Q: What does HSE06 give for NiNbP2 (P6_3/mmc)?
A: The ΔEf is -0.85 eV per atom.

Q: What does HSE06 give for BaCuPF (P4/nmm)?
A: The ΔEf is -1.84 eV per atom.

Q: What does TASK give for ordered Ca2Mg0.5Zn0.5PAs (Cm)?
A: The conduction-band effective mass is 0.38 m_0.

Q: What does HSE12 give for ordered Ta1.5Nb0.5W (P4/mmm)?
A: The minimum optical phonon frequency ω_min at the Γ point (imaginary modes negative) is 50.53 cm^-1.

Q: What does PBEsol give for LiBO2 (I-42d)?
A: The mean atomic volume is 7.1 Å^3/atom.
In the lab, LiBO2 (P21/c) shows a volume of 9.26 Å³/atom (diffraction).

Task: estimate the HSE06 result for MnHfF6 (Fm-3m) (remark: without LO-TO splitting).
Answer: highest optical phonon frequency at Γ 651 cm^-1

Q: What does r2SCAN give for ZrWMo (I4mm)?
A: The density of states within about 0.2 eV of the Fermi energy is 0.677 states/eV per atom, the average Fermi velocity is 5.081 10⁵ m/s, the Drude plasma energy ħω_p averaged over directions is 5.816 eV, the intraband plasma frequency ωp (E ∥ ab) is 6.389 eV, the c-axis Drude plasma frequency is 4.453 eV and the mean ρ0 × λ over crystal directions is 8.925 10⁻¹⁶ Ω m².

Task: estimate the HSE06 result for YGaAl3N5 (Imm2) ((100) biaxial strain, ε = +1%).
Answer: computed bandgap energy 3.15 eV

Q: What does r2SCAN give for Zn2STe (R3m) (+3% biaxial strain in the (10-10) plane)?
A: The mean atomic volume is 24.8 Å^3/atom.

Q: What does HSE06 give for SnGeSi (P3m1) ((0001) biaxial strain, ε = +2%)?
A: The E(ε) − E(0) is 9.403 meV atom⁻¹ and the mean in-plane normal stress in the tension-positive convention is 2.812 GPa.

Q: What does PBEsol give for In2Ti2O7 (C2/m) ((001) biaxial strain, ε = -2%)?
A: The computed minimum direct band gap is 3.244 eV.

Q: What does HSE06 give for PbGeSi3 (R3m) (on the lattice of SnGeSi3)?
A: The density of states within about 0.2 eV of the Fermi energy is 0.091 states/eV per atom.

Task: estimate the PET-OMat-S (machine-learned potential) result for TiNiGe (P-62m).
Answer: mean atomic volume 14.0 Å^3/atom

Q: What does PBEsol give for beta-HfMo2O8 (+2% (001) biaxial strain, out-of-plane dimension fixed)?
A: The total (electronic + ionic) dielectric constant is 14.5.

Q: What does MS1 give for BaLaZn2Si2 (P-3m1) (-2% biaxial strain in the (0001) plane)?
A: The density of states within about 0.2 eV of the Fermi energy is 0.525 states/eV per atom.

Q: What does AM05 give for GeBiO2I (I4mm)?
A: The minimum optical phonon frequency ω_min at the Γ point (imaginary modes negative) is -108.6 cm^-1.